r2SCAN+rVV10 predicts that the (0001) surface of palladium telluride Pd$_{3}$Te$_{4}$ (P$\bar{3}$m1) has an E$_{surf}$ of 0.4 J m⁻².
r2SCAN, for the best-conducting or the mean polarisation predicts that Ca3Bi2O7 (Cmc21) has an interband onset energy (interband ε₂ = 1, best-conducting or average polarisation) of 2.38 eV and an energy of the lowest-lying plasmon mode for the most conducting or the mean polarization of 1.40 eV.
Boltzmann equation in r2SCAN gives the magnesium zinc arsenide Mg$_{2}$ZnAs$_{2}$ (P3m1) a Wigner coherence term as a fraction of the total lattice thermal conductivity at 300 K (r2SCAN, Boltzmann transport) of 11.95 %, a κ$_{L}$,max/κ$_{L}$,min at 300 K (r2SCAN, BTE) of 1.73, a minimum over directions of the r2SCAN lattice thermal conductivity (LTC) at 300 K of 1.20 W m-1 K-1, an average relative linewidth ⟨Γ/ω⟩ at 300 K from the r2SCAN phonon Boltzmann equation of 4.11 % and an average lattice thermal conductivity at 300 K from the Boltzmann transport equation with r2SCAN of 1.78 W m-1 K-1.
r2SCAN+rVV10 predicts that CdInSbTe (I2$_{1}$2$_{1}$2$_{1}$) has a net magnetic moment μ of 0.0 μB/atom.
r2SCAN meta-GGA gives the (3$\bar{1}$$\bar{2}$1) surface of titanium vanadium oxide Ti$_{6}$VO$_{12}$ (R$\bar{3}$) an E$_{surf}$ of 1.1 J m⁻².
r2SCAN+rVV10 gives Bi4InTe7 (P-3m1) a plasma frequency anisotropy ω$_{p}$,mid/ω$_{p}$,max along the principal axes of 1, a solar-weighted absorptance of a planar surface of 40 %, a visible light transmission (VLT) at 10 nm film thickness of 8 %, a plasmonic figure of merit −ε′/ε″ at 633 nm of 0.00, a reflectance at 633 nm of 58 % and a reflectance difference between polarizations at 633 nm of 4 points.
Boltzmann equation in PBEsol predicts that Cu$_{3}$TaTe$_{2}$Se$_{2}$ (Cmm2) (temperature: 300) has a mean κ$_{L}$ at 300 K (BTE, PBEsol) of 4.66 W m-1 K-1, a lattice thermal conductivity along the least conductive direction at 300 K (BTE, PBEsol) of 4.39 W m-1 K-1, a PBEsol-BTE phonon thermal conductivity anisotropy factor (maximum/minimum) at T = 300 K of 1.11, a mean relative phonon linewidth at 300 K (BTE, PBEsol) of 1.34 % and a coherence fraction κ$_{C}$/κ$_{L}$ at 300 K (PBEsol, BTE) of 1.18 %.
r2SCAN+rVV10 gives YSb3Te6 (R3m) a net magnetic moment μ of 0.0 μB/atom.
r2SCAN meta-GGA gives the Ta-Mo compound Ta$_{4}$Mo$_{3}$ (C2/m) a heat of formation of -0.2 eV atom⁻¹.
r2SCAN meta-GGA gives the strontium aluminum arsenide Sr$_{3}$Al$_{2}$As$_{4}$ (C2/c) a modulus of elasticity in shear of 30 GPa and an E of 74 GPa.
r2SCAN+DMFT at 600 K with a fixed double counting predicts that CuAu-I-type MnPt has a DMFT-calculated visible light transmission (VLT) through a 10 nm metal layer of 14 %, an E$_{g}$ from paramagnetic DMFT optics of 0.0 eV, a DMFT optical spectral weight below 0.5 eV relative to band theory of 40 %, an α(5000 nm) from DMFT of 29.9 per μm, a reflectance at a wavelength of 5000 nm from dynamical mean-field theory of 85 % and a share of incident solar energy absorbed by a flat surface in DMFT of 35.7 %. As measured, it has a band gap of 0 eV (metallic, no gap).
r2SCAN meta-GGA predicts that the strontium samarium aluminum oxide SrSmAlO$_{4}$ (I4mm) has a phonon thermal conductivity κ$_{ph}$ in the direction where it is highest, from the Boltzmann equation with r2SCAN at 300 K of 7.70 W m-1 K-1.
r2SCAN+rVV10 gives pseudowollastonite-type SrGeO$_{3}$ a heat of formation of -2.6 eV atom⁻¹.
r2SCAN+rVV10 gives the potassium strontium magnesium antimonide K$_{2}$SrMgSb$_{2}$ (Pmc2$_{1}$) a ρ of 3.60 g/cm3, an energy above the convex hull of competing phases of 2 meV per atom and an atomization energy per atom of 2.73 eV atom⁻¹.
HSEsol gives Ga$_{4}$SnSb$_{2}$Te (I$\bar{4}$) a calculated electronic band gap of 0.7 eV.
r2SCAN+U with independent particles and HSE06's gap predicts that Fe$_{7}$O$_{4}$(PO$_{4}$)$_{4}$ (P$\bar{1}$) (gap: HSE06, wavelength: 589, thickness: 200) has a linear absorption coefficient at a wavelength of 589 nm of 1.67 per μm, a theoretical maximum solar cell efficiency for a film 200 nm thick of 18.4 % and an IPA optical dielectric constant of 4.20.
r2SCAN+U gives the gallium vanadium oxide GaV$_{2}$O$_{6}$ (Cm) a heat of formation of -2.2 eV atom⁻¹.
r2SCAN meta-GGA predicts that a (100)-oriented Li$_{2}$CaSiS$_{4}$ surface (I$\bar{4}$2m) has an E$_{surf}$ of 0.4 J m⁻².
r2SCAN meta-GGA gives the lanthanum nitride LaN$_{2}$ (C2/c) a V/N of 15 Å³ per atom.
r2SCAN+rVV10 predicts that a (010)-oriented TaI$_{2}$Cl$_{2}$ surface (Immm) has an E$_{surf}$ of 0.1 J m⁻².
time-dependent r2SCAN gives the cesium iridium oxide Cs$_{4}$IrO$_{4}$ (C2/m) a main EELS peak energy (TDDFT) of 24.8 eV.
r2SCAN+rVV10 gives RbGeIO6 (P312) a modulus of elasticity in shear of 33 GPa and an E of 85 GPa.
r2SCAN meta-GGA gives the (130) surface of Ba-Cu-Sn compound Ba$_{2}$Cu$_{3}$Sn$_{5}$ (Ibam) a work function of 3.4 eV.
r2SCAN meta-GGA gives the Ca-Pd-Pb compound Ca$_{2}$Pd$_{2}$Pb (Fdd2) a ρ of 7.02 g/cm3, an atomization energy per atom of 3.74 eV atom⁻¹ and a total DOS at the Fermi energy of 0.179 per eV per atom.
HSE06+D3 gives the mercury chromium oxide HgCrO$_{4}$ (Cmcm) a net magnetic moment μ of 0.0 μB/atom.
r2SCAN meta-GGA gives the (103) surface of yttrium nickel boride YNi$_{5}$B$_{2}$ (Immm) (spin polarisation off) a work function of 4.4 eV.
HSE06 hybrid DFT predicts that CdSiAsP (Cc) has a calculated E$_{g}$ (direct) of 1.79 eV.
r2SCAN+U gives the (110) surface of NaTl2MoF6 (Fm-3m) an E$_{surf}$ of 0.4 J m⁻².
r2SCAN meta-GGA predicts that Mg$_{2}$Rh$_{5}$SiB$_{2}$ (P4/mbm) has an electron–phonon coupling constant times mean square phonon energy (r2SCAN, including any spin–orbit correction) of 141 meV², a r2SCAN logarithmically averaged phonon energy ħω_log, with the spin-orbit coupling correction if any of 23.7 meV and a pair-breaking current density in the absence of defects of 0.00 MA/cm².
the Bethe-Salpeter equation for an X-ray absorption spectrum (on r2SCAN's bands) gives the sodium tungsten nitride Na$_{6}$WN$_{4}$ (P4$_{2}$/nmc) a Bethe–Salpeter N 1s photoabsorption cross section at the lowest-energy peak of 2.85 Mb.
HSE06 hybrid DFT predicts that Ti$_{4}$Al$_{2}$CO (P$\bar{3}$m1) has a V/N of 13 Å³ per atom.
a photodiode's simulation (drift-diffusion, with HSE06's gap and AMSET on r2SCAN's bands) predicts that HgIn$_{2}$S$_{4}$ thiospinel has a bandwidth (BW) as a photodiode of 10.58 GHz, a bandwidth-efficiency product of 10.58 GHz, a saturation photocurrent density of 685.8 A/cm² and a QE at 355 nm of 100 %.